Calculated properties

Compound & Symmetry & System & Theory & Remark & Result & experiment \\
\hline
sodium carbide & I4_1/amd & - & DFT (r2SCAN) & - & average volume per atom 25.0 Å^3/atom & Na2C2 (I41/acd): volume = 17.13 Å³/atom (diffraction) \\
Mn5VO8 & Cm & - & r²SCAN+U & the magnetic order is undecided & net magnetization 0.00 μB/atom & - \\
Br4Tl2Zn & P4_2/mcm & - & r²SCAN+rVV10 & - & density 6.09 g/cm³; E_coh 2.73 eV/atom & - \\
iron sesquioxide & C2/m & - & a learned potential, on a structure that the potential relaxed and DFT didn't & - & volume after relaxation with a machine-learning interatomic potential instead of DFT 10.88 Å^3/atom; MLIP formation energy (MLIP-relaxed structure, no DFT relaxation) -1.708 eV/atom; energy relative to competing phases from a machine-learning potential, on a geometry optimized with the potential but not with DFT 45 meV atom⁻¹ & Fe2O3 (R-3c): volume = 10.09 Å³/atom (diffraction); Fe2O3 (hematite, R-3c): formation enthalpy = -822.54 kJ/mol (298 K) \\
Ba3Ir2O9 & R-3m & - & DFT (r2SCAN) & - & density 7.98 g/cm³; formation energy with respect to competing phases 10 meV atom⁻¹; E_coh 5.18 eV/atom & - \\
Mn3O6Y & C2/m & - & r²SCAN+U+rVV10 & - & largest site-resolved magnetic moment 3.30 μB; μ0M 0.00 T; ferromagnetic stabilization energy relative to the lowest competing magnetic order -59 meV per magnetic atom & - \\
rhodium diphosphide & Pa-3 & - & DFT (PBE) & - & formation energy per atom -0.53 eV/atom & - \\
BrCoI5Th & P1 & - & r²SCAN+U & - & theoretical energy gap 2.33 eV & - \\
GdH3Y & Fd-3m & - & DFT (r2SCAN) & the magnetic order is undecided & largest site-resolved magnetic moment 6.96 μB; μ0M 0.00 T; modulus of the electron spin polarization P(EF) 0.0 %; ferromagnetic stabilization energy relative to the lowest competing magnetic order -2 meV per magnetic atom & - \\
La2CuAuGa4 & Amm2 & - & r²SCAN+rVV10 & - & net magnetization 0.00 μB/atom & - \\
LiIrSiO4 & Imma & - & DFT (r2SCAN) & - & density 6.93 g/cm³; formation energy with respect to competing phases 153 meV atom⁻¹; E_coh 5.51 eV/atom & - \\
Ga6GdPt3 & P-6m2 & - & DFT (r2SCAN) & - & density 10.98 g/cm³; E_coh 4.45 eV/atom; electronic density of states at the Fermi level N(EF) 0.335 per eV per atom & - \\
Ge4Pt4Zr3 & Immm & - & DFT (r2SCAN) & - & net magnetization 0.00 μB/atom & - \\
Ge2LiNi4Zn & R-3m & - & DFT (r2SCAN) & - & average volume per atom 11.5 Å^3/atom & - \\
CuFe2NaSe4 & P2_1 & - & DFT (r2SCAN) & - & net magnetization 0.00 μB/atom & - \\
LaN3Nb & R-3c & - & DFT (r2SCAN) & - & average volume per atom 13.5 Å^3/atom & - \\
O3V7 & C2/m & - & DFT (r2SCAN) & - & average volume per atom 11.1 Å^3/atom & - \\
Be2F8K3Na & P-3m1 & - & DFT (r2SCAN) & - & density 2.68 g/cm³; formation energy with respect to competing phases -3 meV atom⁻¹; E_coh 4.61 eV/atom & - \\
Al4CoCuV & P4/mmm & - & DFT (r2SCAN) & - & average volume per atom 14.0 Å^3/atom & - \\
ClFeHO & Cc & - & r²SCAN+U & - & largest site-resolved magnetic moment 3.46 μB; μ0M 0.00 T; ferromagnetic stabilization energy relative to the lowest competing magnetic order -1 meV per magnetic atom & - \\
KSiBO4 & Cm & - & hybrid DFT (HSE06) & - & average volume per atom 11.9 Å^3/atom & - \\
CdGd3N & Pm-3m & - & DFT (r2SCAN) & - & average volume per atom 23.3 Å^3/atom & - \\
KP2Rh4Zn2 & P4/mmm & compare: mixture & DFT (PBEsol) & - & volume V from the PBE functional revised for solids (PBEsol) 16.57 Å^3/atom; PBEsol formation energy -0.564 eV/atom & - \\
CaPtP & Pmc21 & - & DFT (r2SCAN) & - & formation energy per atom -1.29 eV/atom & - \\